Hg6ZnSeTe6 in R3m by MACE-MPA-0 (machine-learned potential) -> shear modulus (Hill average) 14.59 GPa, Young's modulus (Hill average) 38.71 GPa, elastic constant C11 60.38 GPa, elastic constant C12 27.22 GPa, elastic constant C13 22.85 GPa, elastic constant C33 68.52 GPa
fcc Pt, (001) surface, 21.8 Å film by r²SCAN (remark: doubtful: it includes the strain energy of another functional's geometry) -> surface energy 2.07 J/m² [experiment: Pt (Fm-3m): mean surface energy 2.28 J/m² (solid at melting point)]
bulk Janus 3R-MoSSe, sheet, 3 layers by HSE06@PBE -> calculated band gap 0.85 eV [experiment: MoSSe (Janus 1H monolayer, P3m1): optical gap 1.75 eV (monolayer, 77 K, photoluminescence)]
HfSSe, sheet, under +2.4% of biaxial strain in its plane by GGA-PBEsol (remark: doubtful) -> ionization potential 6.00 eV
orthorhombic Ta2WReS8 in Pmm2, No. 25, neutral S vacancy defect (v_S) (next to 2 Ta and 1 W), 24-atom cell, from the pure elements by PBE+D3(BJ) -> defect formation energy 3.29 eV
cubic GeSb in Fm-3m, No. 225, (001) surface, 8.6 Å film by optB88-vdW -> calculated band gap 0.00 eV
monoclinic SnSi7Ge3C5 in Cm, No. 8 by GGA-PBE -> volume 14.8 Å³ per atom
trigonal Pb3C2Ge in P3m1, No. 156, substitutional B impurity at the C site (B_C) (site 2 of 2), 5.56% B by GGA-PBE -> density of states within about 0.4 eV of the Fermi level 0.247 states/eV per atom
monoclinic Cd2Sn3O8 in C2/m, No. 12 by GGA-PBE -> mean electron mass 0.21 electron masses
Bi2O2Te in I4/mmm, (100) surface, 5.9 Å film by LDA -> density of states within about 0.2 eV of the Fermi level 0.198 states/eV per atom
tetragonal SiO2 in I-4, No. 82 by PBE+D3(BJ) (remark: doubtful: it includes the strain energy of another functional's geometry) -> energy of formation -2.73 eV per atom [experiment: SiO2 (phase not stated): formation enthalpy -217.7 kcal/mol (298 K, crystalline)]
monoclinic NbWN2I2 in Cm, No. 8, sheet, 2 layers by PBE+D3(BJ) -> mean distance to the nearest neighbour 2.309 Å, height between the outermost atoms 9.126 Å, mean spacing of the layers 5.995 Å
TiCuAl2 in Imm2 by EAM (force field) (remark: doubtful: it relaxed to a cell whose proportions differ from the given one's by over 8%) -> bulk modulus 82 GPa
trigonal TaSi2 in P3212, No. 153, substitutional As impurity at the Si site (As_Si), 1 in 18 by GGA-PBE (remark: doubtful: it includes the strain energy of another functional's geometry) -> substitution energy 0.65 eV
TiPt, (100) film, about 9 Å thick, with Ni for the outermost Pt by GGA-PBE -> mean distance to the nearest neighbour 2.566 Å, height between the outermost atoms 6.726 Å, distance from a replaced site to the nearest atom of the rest of the film 2.476 Å
rhombohedral Pb4CdSTe4 in R3m, No. 160, (11-20) surface, 6.6 Å film by SCAN -> calculated band gap 0.41 eV